DFT results

We ran r2SCAN+rVV10 on InTe(110) (Fm-3m)/Pd2Si(11-21) (P-62m) and found that its ideal work of separation is 1.25 J/m2, its shortest interatomic distance across the interface is 2.67 angstrom and its contact potential difference Φ(film) − Φ(substrate) is -0.682 eV. When I-4 Ni3P(110) on Pa-3 PtAs2(100) is calculated with r2SCAN+rVV10 (remark: this method failed a lab check: work of separation), the ideal work of separation is 2.05 J/m2. When CaMoN3 [C2/m] is calculated with DFT (r2SCAN), the density ρ is 4.23 g/cm3, the formation energy with respect to competing phases is 115 meV atom⁻¹ and the cohesive energy per atom is 5.17 eV atom⁻¹. We ran r2SCAN+rVV10 on Mo(110) (Im-3m)/Gd3GaO6(110) (Cmc21) (remark: this method failed a lab check: work of separation) and found that its ideal work of separation is 1.43 J/m2. When Fm-3m Pt(100) on Pm-3m SrZrO3(100) is calculated with r2SCAN+rVV10, the shortest interatomic distance across the interface is 2.08 angstrom and the dipole potential step across the interface is 2.03 eV. We ran r2SCAN+rVV10 with HSE06 band edges on CuInS2(110) (I-42d) with a ZnSiAs2(110) (I-42d) overlayer and found that its barrier height for holes going from the film to the substrate is 0.515 eV and its barrier height for electrons going from the substrate to the film is 1.02 eV. When Gd2BiO2(001) (I4/mmm)/ZrSe2(0001) (P-3m1) is calculated with r2SCAN+rVV10, the shortest interatomic distance across the interface is 2.77 angstrom and the dipole potential step across the interface is -1.22 eV. We ran r2SCAN+rVV10 on NbAs(101) (I41md)/Gd3NbO7(111) (Cmcm), lattice match 2 and found that its shortest interatomic distance across the interface is 2.06 angstrom and its dipole potential step across the interface is -0.0128 eV. We ran r2SCAN+rVV10 with HSE06 band edges on Im-3m V(110) on F-43m BN(110) (remark: this method failed a lab check: a barrier's change between two metals on one substrate) and found that its n-type Schottky barrier height is 2.77 eV and its p-type Schottky barrier height is 3.02 eV. We ran DFT (r2SCAN) on Zn3Mo on top of a-Al2O3 (remark: a learned potential made the glass; this method failed a lab check: effective work function on HfO₂) and found that its effective work function of the metal on the dielectric is 3.89 eV. When the Os(0001)/Mo2N(100) interface is calculated with r2SCAN+rVV10, the ideal work of separation is 4.44 J/m2, the min(W_sep, 2γ_metal) is 4.44 J/m2, the θc is 77.5 deg and the interlayer distance at the interface is 2.24 angstrom. We ran r2SCAN+rVV10 with HSE06 band edges on Bi2TeO5(100) (Aem2) with a K3OI(100) (Pm-3m) overlayer and found that its barrier height for holes going from the film to the substrate is 0.346 eV and its barrier height for electrons going from the substrate to the film is -0.386 eV. When Cmcm SnSe(010) on I4mm Pb2ZrTiO6(110) [perovskite (100)] is calculated with r2SCAN+rVV10, the ideal work of separation is 0.918 J/m2, the shortest interatomic distance across the interface is 2.85 angstrom and the dipole potential step across the interface is 0.343 eV. We ran DFT (r2SCAN) on BaO2Zn [P3121] and found that its average volume per atom is 16.8 Å³/atom. In the lab, it shows a volume of 17.00 Å³/atom (diffraction). We ran r2SCAN+rVV10 on I4/mmm WSi2(001) on Pnma SrV2O6(100) and found that its shortest interatomic distance across the interface is 1.61 angstrom and its dipole potential step across the interface is -1.69 eV. We ran HSE06 with r2SCAN's spin-orbit shift on 1L-ZrNI/1L-SnS and found that its calculated bandgap of the bottom layer is 2.13 eV and its calculated bandgap of the top layer is 1.17 eV. When SiO2(001) (P41212)/SnO2(100) (P42/mnm) is calculated with r2SCAN+rVV10, the ideal work of separation is 2.05 J/m2, the shortest interatomic distance across the interface is 1.67 angstrom and the dipole potential step across the interface is 3.73 eV. We ran r2SCAN+rVV10 on LaBi(100) (Fm-3m)/Cs2ZrCl6(100) (Fm-3m) and found that its shortest interatomic distance across the interface is 3.22 angstrom and its dipole potential step across the interface is 1.04 eV. When 1L-CaI2/1L-Bi2Te2Se is calculated with r2SCAN+rVV10 with HSE06 band edges, the barrier height for electrons going from the bottom layer to the top layer is 2.52 eV. We ran r2SCAN+rVV10 on I4/mmm CaO2(001) on P3121 Te(10-10) and found that its ideal work of separation is 0.418 J/m2, its shortest interatomic distance across the interface is 1.85 angstrom and its dipole potential step across the interface is 0.585 eV. When MoO3(100) (Pnma) with a GaN(11-20) (P63mc) overlayer is calculated with r2SCAN+rVV10 with HSE06 band edges, the barrier height for holes going from the film to the substrate is 2.33 eV and the barrier height for electrons going from the substrate to the film is 2.32 eV. We ran r2SCAN+rVV10 on RbHoS2(0001) (R-3m)/CdS(10-10) (P63mc) and found that its ideal work of separation is 0.307 J/m2, its shortest interatomic distance across the interface is 3.54 angstrom and its dipole potential step across the interface is -2.45 eV. We ran r2SCAN+rVV10 on Mo3Si(111) (Pm-3n)/Cu(111) (Fm-3m), lattice match 2 and found that its ideal work of separation is 3.60 J/m2, its shortest interatomic distance across the interface is 2.53 angstrom and its contact potential difference Φ(film) − Φ(substrate) is -0.754 eV. When Ti3Al(0001) (P63/mmc)/Cu2HgGeS4(103) (I-42m) is calculated with r2SCAN+rVV10 (remark: this method failed a lab check: work of separation), the ideal work of separation is 3.21 J/m2.